Computed values

Experimentally, unstrained Au5Sn (R32) has a volume of 17.88 Å³/atom (diffraction). We ran PET-OMAD-S (machine-learned potential) on ζ′-Au5Sn (-0.75% isotropic strain within the (0001) plane) and found that its volume per atom is 17.7 Å3/atom.
Measurements on unstrained Co (P63/mmc) find an ordered moment of 1.71 μB (powder, for Co). We ran PBEsol on α-Co (space group P63/mmc, no. 194) (-2% isotropic strain within the (0001) plane) and found that its DOS near E_F (about ±0.2 eV) is 0.875 states/eV per atom, its spin polarization near E_F is -61.95 %, its largest local spin magnetic moment μ_spin is 1.544 Bohr magnetons and its mean in-plane normal stress in the tension-positive convention is -11.43 GPa.
As measured, unstrained SZn (F-43m) has a volume of 20.51 Å³/atom (diffraction). We ran PET-MAD-S 1.6 (machine-learned potential) on cubic SZn (+0.5% [110] uniaxial strain) and found that its volume per atom is 19.6 Å3/atom.
We ran LDA on NbPt2Ta3 (space group Pmc21, no. 26) and found that its formation energy is -0.34 eV atom⁻¹.
We ran PBE on Ag2AuIn (space group P3m1, no. 156) (+1.2% isotropic strain within the (11-20) plane) and found that its lattice parameter along the a axis is 3.098 Å, its unit-cell edge length c is 9.543 Å, its ρ_calc is 11.24 g/cm³, its nearest-neighbor distance averaged over all atoms is 2.929 Å, its smallest first-neighbour distance of indium is 3.000 Å and its maximum first-shell In–neighbour separation r_max is 3.098 Å.
When As3In4Sb (space group P3m1, no. 156) (+1.6% equibiaxial strain in (0001), other strain components zero) is calculated with PBE, the calculated E_g is 0.00 eV.
Experimentally, Pb3Y (Pm-3m) has a volume of 27.89 Å³/atom (diffraction). We ran PBEsol on Pb3Y (space group Pm-3m, no. 221) and found that its volume per atom is 27.8 Å3/atom.
We ran SevenNet-l3i5 (machine-learned potential) on HfO4Sn (space group R-3m, no. 166) (under 8 GPa) and found that its volume per atom is 10.8 Å3/atom.
We ran LDA on Mg2O3Zn (space group P-6m2, no. 187) (+1% isotropic strain within the (0001) plane) and found that its calculated smallest direct gap is 2.240 eV.
When Ge2Mn6SmSn4 (space group P6/mmm, no. 191) is calculated with PBE, the lattice parameter along the a axis is 5.364 Å and the unit-cell edge length c is 8.751 Å.
We ran PBE on L10 GaTi (space group P4/mmm, no. 123) (+2.4% [001] uniaxial strain) (remark: without LO-TO splitting) and found that its ω_max(Γ) is 247 cm⁻¹.
Experimentally, Nd2CuO4 (I4/mmm) has an ordered moment of 1.3 μB (for Nd, 0.4 K, neutron diffraction). We ran PBEsol on Nd2CuO4 (space group Fmmm) and found that its largest local spin magnetic moment μ_spin is 2.870 Bohr magnetons.
As measured, unstrained AgGaSe2 (I-42d) has a band gap of 1.8 eV (powder, optical band gap). We ran HSE06@PBE on chalcopyrite AgGaSe2 (-3.6% equibiaxial strain in (001), other strain components zero) and found that its calculated smallest direct gap is 1.532 eV.
When AlMo3 (space group R-3m, no. 166) is calculated with MACE-MPA-0 (machine-learned potential), the volume per atom is 15.4 Å3/atom.
We ran PBE on In2IrLi (space group Fm-3m, no. 225) and found that its DOS near E_F (about ±0.2 eV) is 0.376 states/eV per atom, its average v_F is 8.746 10⁵ m/s, its G_VRH is 39.28 GPa, its VRH-averaged elastic modulus E is 104.8 GPa, its single-crystal elastic constant C11 is 127.5 GPa and its single-crystal elastic constant C12 is 94.11 GPa.
In the lab, MnSe2 (P-3m1) shows a saturation moment per atom of 1.3 μB (monolayer, film, approximate, MBE-grown on GaSe-seeded GaAs). We ran LDA on MnSe2 (space group Pa-3, no. 205) (+3% isotropic strain within the (001) plane) (remark: not the ground state) and found that its magnetic moment per atom is 0.36 μ_B/atom.
Experimentally, Sb (Pm-3m) has a volume of 31.55 Å³/atom (diffraction). When simple cubic Sb is calculated with r2SCAN, the volume per atom is 29.6 Å3/atom.
When CuTaS3 (space group Pnma) (-1.2% biaxial strain in the (001) plane) is calculated with PBEsol (remark: doubtful: the gap is so narrow that the bands may be inverted), the conduction-band effective mass is 0.67 m_e.
We ran PBE on KO6TaTi2 (space group P4mm, no. 99) (under 10 GPa) (remark: not the ground state) and found that its DOS near E_F (about ±0.2 eV) is 0.209 states/eV per atom, its spin polarization near E_F is 68.77 % and its largest local spin magnetic moment μ_spin is 1.005 Bohr magnetons.
We ran rev-vdW-DF2 on YInAlN3 (space group P4mm) (remark: doubtful: it includes the strain energy of another functional's geometry) and found that its formation energy is -0.85 eV atom⁻¹.
We ran r2SCAN on SrSn2As2 (space group R-3m) (+1.6% biaxial strain in the (0001) plane) and found that its softest optical mode frequency at q = 0 (negative if unstable) is 58.08 cm⁻¹.
Experimentally, unstrained O2Ti (anatase, I41/amd) has a hole mass of 0.8 m_e (298 K). We ran r2SCAN on O2Ti (anatase) (-1.2% isotropic strain within the (001) plane) and found that its hole effective mass (harmonic mean over directions) is 1.553 m_e.
We ran PBE on Al4AsP3 (space group Cm, no. 8) (+3.6% equibiaxial strain in (001), other strain components zero) and found that its calculated E_g is 1.46 eV.
When Eu2PSiZn (space group Cmc21, no. 36) is calculated with PBE+U, the volume per atom is 25.5 Å3/atom.
In the lab, CdS (P63mc) shows a static permittivity of 9.5 (298 K). We ran PBEsol on wurtzite CdS (space group P63mc, no. 186) (remark: doubtful) and found that its low-frequency dielectric constant is 9.6.
We ran rev-vdW-DF2 on a nanosheet of Se2Ti (same cell size and shape as GeSe2) and found that its DOS near E_F (about ±0.2 eV) is 0.230 states/eV per atom.
We ran SevenNet-l3i5 (machine-learned potential) on a nanosheet of AsPSi2 (-2% equibiaxial in-plane strain) and found that its E(ε) − E(0) is 6.264 meV atom⁻¹ and its mean in-plane 2D stress (positive = tensile) is -1.635 N/m.
We ran SevenNet-0 (machine-learned potential) on Hf2O6PbSr (space group P4/mmm, no. 123) (remark: without LO-TO splitting) and found that its ω_max(Γ) is 760 cm⁻¹.
We ran PBE on AlMoRu2 (space group Fm-3m, no. 225) and found that its softest optical mode frequency at q = 0 (negative if unstable) is 152.4 cm⁻¹.
When Au2ZnSnS4 (space group I-42m) (on the lattice of Au2ZnSnSe4) is calculated with r2SCAN, the nearest-neighbor distance averaged over all atoms is 2.531 Å and the ⟨d⟩ from the S site to its 4 NNs is 2.569 Å.
When Pd3Ni4 (space group R-3m) (no spin) is calculated with RPBE, the calculated E_g is 0.00 eV.
We ran PBEsol on a nanosheet of S2V and found that its spin polarization near E_F is 0.39 % and its largest local spin magnetic moment μ_spin is 0.303 Bohr magnetons.